Calculated properties

[DFT-PBE] Ga2Al2GeO8 in No. 8, uniaxial ε_[001] = +2%, ε⊥ = 0: calculated smallest direct gap = 2.786 eV
[DFT (r2SCAN)] Hf3Ge2 in No. 127, uniaxial strain ∥ [110]: +3.6%: DOS near EF (about ±0.2 eV) = 0.608 states/eV per atom, strain-induced change in total energy = 14.25 meV per atom, σ_uniaxial (tensile > 0) = 6.483 GPa
[PBEsol+SOC] NiAs-type MoN in P63/mmc: DOS near EF (about ±0.2 eV) = 0.460 states/eV per atom
[DFT-PBEsol] lanthanum yttriate in No. 156, pressurized to 10 GPa: mean atomic volume = 13.7 A^3/atom
[DFT (LDA)] Ag2HgSiTe4 in I-42m: formation energy = 0.04 eV atom⁻¹
[GFN1-xTB (tight binding)] SnSi3C4 in Amm2, +1.6% uniaxial strain along [100], other dimensions held: calculated energy band gap = 1.68 eV
[PET-OMAD-S (machine-learned potential)] titanium(III) orthophosphate in No. 63, -0.5% biaxial strain parallel to (010): mean atomic volume = 10.6 A^3/atom [lab value: unstrained TiPO4 (Cmcm): volume = 11.09 Å³/atom (diffraction)]
[DFT (LDA)] CoNiAl2 in No. 123: formation energy = -0.68 eV atom⁻¹